{"formula": "lithium bifluoride (LiHF2)", "sg": "#166", "xc": "DFT (r2SCAN)", "mean atomic volume [Å3/atom]": 8.2}
{"formula": "CrNi3", "sg": "#47", "xc": "PBEsol+SOC", "electronic density of states near the Fermi level (within about 0.2 eV) [states/eV per atom]": 1.307, "highest spin magnetic moment among all atomic sites [μ_B]": 0.299, "largest magnitude of the atomic orbital moment μL [μ_B]": 0.002}
{"formula": "GdCuIn", "sg": "P-62m", "xc": "SevenNet-l3i5 (machine-learned potential)", "mean atomic volume [Å3/atom]": 21.7}
{"formula": "A15 V3Pt", "sg": "#223", "case": "+1% biaxial strain parallel to (001)", "xc": "MS-PBEl", "calculated bandgap [eV]": 0.00, "expt.": "unstrained V3Pt (Pm-3n): band gap 0 eV (a metal, no gap)"}
{"formula": "Cd2HfZrN4", "sg": "#10", "xc": "DFT (PBEsol)", "remark": "doubtful", "average electron effective mass [m0]": 0.82}
{"formula": "Ga4AlAs2Sb3", "sg": "#44", "case": "+1% biaxial strain parallel to (100)", "xc": "hybrid DFT (HSE06)", "mean atomic volume [Å3/atom]": 26.8}
{"formula": "Rh5Ni3", "sg": "#119", "xc": "DFT (PBEsol)", "mean atomic volume [Å3/atom]": 12.5}
{"formula": "C14H18Ag2Cl4N2", "sg": "C2/m", "xc": "HSE06+D3", "Ag-site bond distance averaged over the first neighbor shell [angstrom]": 2.243}
{"formula": "La3AsS3", "sg": "#11", "xc": "PET-MAD-S 1.6 (machine-learned potential)", "polycrystalline shear modulus in the Voigt-Reuss-Hill approximation [GPa]": 29.14, "Hill-averaged Young's modulus [GPa]": 75.00, "polycrystalline Poisson's ratio ν (Hill average)": 0.287, "longitudinal sound speed in the polycrystalline material [km/s]": 4.501, "transverse wave speed cT in a polycrystalline solid [km/s]": 2.461, "θD from elastic constants [K]": 266.0}
{"formula": "zinc-blende vanadium monosulfide", "xc": "DFT (r2SCAN)", "density ρ [g cm⁻³]": 3.537, "mean NN distance [angstrom]": 2.330, "lattice parameter a [angstrom]": 5.382, "min. NN distance for V [angstrom]": 2.330, "expt.": "VS (hexagonal, P63/mmc): density 4.89 g/cm³ (theoretical density)"}
{"formula": "Ir4Hg3Si", "sg": "I4/mmm", "xc": "MS1", "electronic density of states near the Fermi level (within about 0.2 eV) [states/eV per atom]": 0.693}
{"formula": "chromium vanadate (CrVO4)", "sg": "#65", "xc": "BLYP", "remark": "doubtful", "magnetic moment [μB per atom]": 0.50}
{"formula": "LiNbRhIn", "sg": "#216", "xc": "MS0", "mean atomic volume [Å3/atom]": 15.5}
{"formula": "Rb2WClI2Br3", "sg": "#42", "case": "[100] axis strained uniaxially by +0.5%", "xc": "DFT (PBEsol)", "electronic density of states near the Fermi level (within about 0.2 eV) [states/eV per atom]": 1.104, "strain energy [meV per atom]": 0.048, "σ (uniaxial, tension positive) [GPa]": 0.068}
{"formula": "ScHfPb", "sg": "#129", "xc": "DFT (PBEsol)", "formation energy per atom [eV/atom]": -0.34}
{"formula": "MnAl", "sg": "Pm-3m", "case": "+0.5% biaxial strain in the (110) plane", "xc": "DFT (r2SCAN)", "electronic density of states near the Fermi level (within about 0.2 eV) [states/eV per atom]": 0.511, "mean carrier speed at the Fermi energy [10⁵ m/s]": 5.599, "degree of spin polarisation around EF [%]": -39.42, "highest spin magnetic moment among all atomic sites [μ_B]": 3.345, "strain energy [meV per atom]": 0.629, "average in-plane stress (tensile positive) [GPa]": 1.253, "expt.": "unstrained MnAl (τ, P4/mmm): ordered moment 1.94 μB (for Mn)"}
{"formula": "Mg2CdZnS4", "sg": "#8", "case": "ordered, space group Cm", "xc": "hybrid DFT (HSE06)", "mean atomic volume [Å3/atom]": 22.6}
{"formula": "Mg2GdAg", "sg": "#139", "case": "under 1.5 GPa", "xc": "DFT (PBEsol)", "magnetic moment [μB per atom]": 0.00}
{"formula": "CoGa2O6", "sg": "#58", "case": "ferromagnetic", "xc": "HSEsol", "magnetic moment [μB per atom]": 0.33}
{"formula": "CoCu3", "sg": "Cmmm", "xc": "DFT (PBEsol)", "mean atomic volume [Å3/atom]": 11.1}
{"formula": "Ba2NiCuAs2", "sg": "P-6m2", "xc": "hybrid DFT (HSE06)", "mean atomic volume [Å3/atom]": 24.6}
{"formula": "Ga2B2As3Sb", "sg": "P3m1", "xc": "PET-OMat-S (machine-learned potential)", "single-crystal elastic constant C44 [GPa]": 25.29, "polycrystalline Poisson's ratio ν (Hill average)": 0.317, "theoretical Vickers hardness (Hv, empirical model) [GPa]": 4.564, "longitudinal sound speed in the polycrystalline material [km/s]": 4.595, "transverse wave speed cT in a polycrystalline solid [km/s]": 2.377, "θD from elastic constants [K]": 293.3}
{"formula": "Zr2Co2Cu", "sg": "Immm", "xc": "EAM (force field)", "remark": "doubtful: it relaxed to a cell whose proportions differ from the given one's by over 8%", "bulk modulus B0 [GPa]": 139}
{"formula": "Ag8InSn2", "sg": "#12", "xc": "rev-vdW-DF2", "electronic density of states near the Fermi level (within about 0.4 eV) [states/eV per atom]": 0.299}
{"formula": "ZnY2GeN4", "sg": "#121", "xc": "PET-OMat-S (machine-learned potential)", "remark": "without LO-TO splitting", "highest-frequency Γ mode without LO–TO splitting [cm^-1]": 642}
{"formula": "Cd3S2Te", "sg": "#8", "case": "ordered, space group P1", "xc": "MACE-MPA-0+D3(BJ) (machine-learned potential)", "energy relative to the ordered Imm2 structure [meV per atom]": 11.68}
{"formula": "RbKCu2H4", "sg": "F-43m", "xc": "PET-OMat-S (machine-learned potential)", "formation energy per atom [eV/atom]": -0.10}
{"formula": "davemaoite (calcium metasilicate)", "sg": "#221", "case": "[001] axis strained uniaxially by -3%", "xc": "LDA (VWN)", "average electron effective mass [m0]": 0.40}
{"formula": "LuF3", "sg": "P63/m", "case": "on the lattice of NpF3", "xc": "WC", "calculated bandgap [eV]": 6.81}
{"formula": "C26H8Br2F14N2O4", "sg": "#2", "xc": "DFT (LDA)", "remark": "doubtful", "hole conductivity effective mass (directional harmonic mean) [m0]": 4.425}
{"formula": "RaSb2O6", "sg": "P-31m", "xc": "hybrid DFT (HSE06)", "calculated minimum direct energy gap [eV]": 4.709}
{"formula": "MgBeMn4Se6", "sg": "#156", "xc": "SCAN+rVV10", "magnetic moment [μB per atom]": 1.67}